Computed values

compound, space group, system, method, remark, result, experiment
Co at the Σ9 (221)[1-10] symmetric tilt grain boundary in fcc Cu, -, "substituting for Cu, 5.21 solute atoms per nm²", r2SCAN + Landauer transport, this method missed its lab check on pure metals' clean boundaries; the solute hardly binds there; the solute's site lies off the boundary plane; what a magnetic solute adds depends strongly on the functional, solute-induced increase in specific grain boundary resistance 0.16 fΩ m²; specific resistance 0.408 fΩ m²; average electron reflection coefficient 31.7 %; Landauer conductance per unit area 0.7778 ×10¹⁵ S/m², -
methylated amorphous SiO2 with 2.8 Si-CH3/nm² and 1.4 OH/nm² (model of SiOCH), -, "thiophene adsorbed, cell footprint 1.45 nm², gas pressure set to 10 Pa", transition-state theory on optB88-vdW//r2SCAN+rVV10, not checked against measurements; one patch of a glass that a learned potential made; the slab may have a lower form, "log10(θ) at adsorption-desorption equilibrium for the intact molecule, 250 °C, reactions ignored -5.6", -
gas-phase dissociation Zr(NMe2)(OH) → Zr(NMe2) + OH, -, -, B2GP-PLYP-D3(BJ)//ωB97X-D3(BJ), not checked against measurements; a ground state's spin is unsure, "bond strength (BDE, 0 K) 5.45 eV", -
interface between fcc Ir(111) and CsCl-type RhAl(110), -, "listed bottom to top, 15:8 surface-cell match, strain ≤ 1.6%, close-packed rows parallel", PBEsol+SOC + Landauer transport, the same calculation in r2SCAN missed its lab check on sharp joins of pure metals; an idealized interface, specific resistance 2.35 fΩ m²; mean electron reflection probability for incidence from the lower Ir 85.2 %; averaged electron reflection probability from the overlying RhAl side 38.9 %; Landauer conductance per unit area 0.2639 ×10¹⁵ S/m², -
ZnGaInO4, "P2/m, #10", "N-Zn pair (N(O)–Zn(Ga)), Ga/Zn row ordering, +1 charge state, spin-1/2, at the oxygen site with 2 Ga and 2 Zn neighbors at 1.99 Å on average, near-Cs symmetry", PBEsol on HSE06 geometries, this charge is never the stable one, total gallium spin population 0.00 electrons; total indium spin population 0.00 electrons; total nitrogen spin population 0.47 electrons; total oxygen spin population 0.44 electrons; total zinc spin population 0.08 electrons, -
IrSi(010) surface, "Pnma, #62", axes: 5.6 × 3.3 × 6.3 Å, r2SCAN+rVV10//rev-vdW-DF2, not checked against measurements, workfunction 5.02 eV, IrSi (Pnma): work function = 5.08 eV (photoemission in UHV)
"fragmentation of surface-bound CHCHCHC into CHCHC and CH adsorbates on ZrSi2(021) (Si as the terminating layer, unit cell edges c < a < b)", -, -, optB88-vdW//rev-vdW-DF2, the same calculation in rev-vdW-DF2 missed its lab check, barrier height from the adsorbed reactant to the transition state 1.23 eV, -
bare W(110), -, "reaction FC6H4NH2 → C6H5FN* + H* (by N-H scission), 1.13 nm² cell", rev-vdW-DF2//r2SCAN+rVV10, r2SCAN+rVV10 missed its lab check on barriers, activation barrier relative to the adsorbed state 0.89 eV; ETS relative to the separated reactants -2.17 eV, -
gaseous TiMeF3, -, name: trifluoro(methyl)titanium, ωB97M-V//ωB97X-D3(BJ), not checked against measurements, IE_v 11.28 eV; IE_ad 10.31 eV; vertical first electron affinity 0.56 eV; adiabatic electron affinity 1.38 eV; E(neutral) − E(anion) at the anion's equilibrium geometry 2.11 eV, -
the reaction Ir(C2H4)2(acac)* + O* → Ir(C2H4)2* + CH3C(O)2CHC(CH3)O* on Ir(211), -, acac: acetylacetonate, rev-vdW-DF2, this method puts whole depositions too far uphill, ΔEr (each adsorbed species calculated separately) -1.04 eV, -
the reaction CH2CH* → C2H2* + H* on Co(0001), -, -, harmonic transition-state theory on RPBE//rev-vdW-DF2, -, base-10 logarithm of the forward reaction rate constant in s⁻¹ at 200 °C 10.6; base-10 logarithm of the forward reaction rate constant in s⁻¹ at 300 °C 10.9; base-10 logarithm of the forward reaction rate constant in s⁻¹ at 400 °C 11.2; log10 of the reverse reaction rate per site in s⁻¹ at unit coverages and 300 °C 4.8, -
the gas-phase dissociative ionization e⁻ + F3NO → NF3⁺ + O + 2 e⁻, -, -, CCSD(T)//ωB97X-D3(BJ), not checked against measurements, thermochemical threshold at 0 K 15.40 eV, -